First-principles data

crystal, space group, system, theory, remark, result, experimental value
Hf2ZrVO8, Pmm2, -, PET-OMat-S (machine-learned potential), -, volume 11.0 Å3/atom, -
Sn₂KAsBr₂, "P6̄m2, hexagonal", -, r2SCAN, -, volume 31.2 Å3/atom, -
AlGa₂InAs₄, "Cm, monoclinic", -, r2SCAN, doubtful: it includes the strain energy of another functional's geometry, enthalpy of formation -0.45 eV/atom, -
alpha-Ta₅Si₃, -, I4/mcm symmetry prior to optimization, PBEsol, -, density 13.15 g/cm³; avg. NN distance rNN 2.550 Å; lattice parameter a 6.502 Å; unit-cell parameter c 11.82 Å; minimum distance from Ta to any other atom 2.549 Å, "density = 13.03 g/cm³ (α, B3Cr5 type), a = 9.88, c = 5.06 Å (β, W5Si3 type)"
β-Si₃N₄, "P6₃/m, hexagonal", "-2.4% (0001) biaxial strain, out-of-plane dimension fixed", r2SCAN, -, theoretical band gap 4.78 eV, unstrained Si3N4 (amorphous): band gap = 5.0 eV (298 K)
Ni₃Pt₄Fe₃Mn₂, "Amm2, orthorhombic", "+3% strain along the [001] axis, no transverse cell relaxation", PBE, -, magnetization M 1.63 μB/atom, -
Si₄Ge₃C, "P4̄3m, cubic", biaxially strained by +1.5% in the (001) plane, PBE, -, Fermi-level density of states 0.046 states/eV per atom, -
Ta₂O₅, "Pmmn, orthorhombic", biaxially strained by +1% in the (100) plane, PBEsol, -, energy difference ΔE with respect to the unstrained lattice 3.027 meV per atom; ⟨σ∥⟩ (tension positive) 3.638 GPa, -
SnBa₂, "Pnma, orthorhombic", "+4.5% strain along the [001] axis, no transverse cell relaxation", RPBE, -, theoretical direct band gap 0.397 eV, -
Zn₅CuO₆, "P3m1, trigonal", -, PBE, -, magnetization M 0.04 μB/atom, -
Ag2CuIn3Sn2, Pm, +0.75% shear strain between [010] and [100], PBE, -, DOS within ~0.2 eV of EF 0.377 states/eV per atom; energy difference ΔE with respect to the unstrained lattice 0.013 meV per atom; shear stress 0.042 GPa, -
AlInBN₃, "P3m1, trigonal", -, r2SCAN, -, frequency of the lowest Γ-point optical mode (negative values denote imaginary frequencies) 102.2 cm^-1; mean electronic dielectric constant ε∞ 5.655, -
CdS, P3m1, "+3% biaxial strain in the (0001) plane, other dimensions held", r2SCAN, -, theoretical band gap 1.34 eV, "unstrained CdS (hexagonal, P63mc): band gap = 2.42 eV"
Zn₃CdSe₄, "P4̄3m, cubic", constrained to the CdZn₃S₄ lattice, PBEsol, -, theoretical band gap 1.50 eV, "Zn3CdSe4 (alloy, F-43m): band gap = 2.46 eV (film, 15 K, photoluminescence)"
HgGeSeTe, "P4/mmm, tetragonal", -, LDA, -, frequency of the lowest Γ-point optical mode (negative values denote imaginary frequencies) -126.1 cm^-1, -
Sn5Si7, P3m1, -1.6% biaxial strain in the (10-10) plane, LDA, -, energy difference ΔE with respect to the unstrained lattice 5.339 meV per atom; ⟨σ∥⟩ (tension positive) -2.121 GPa, -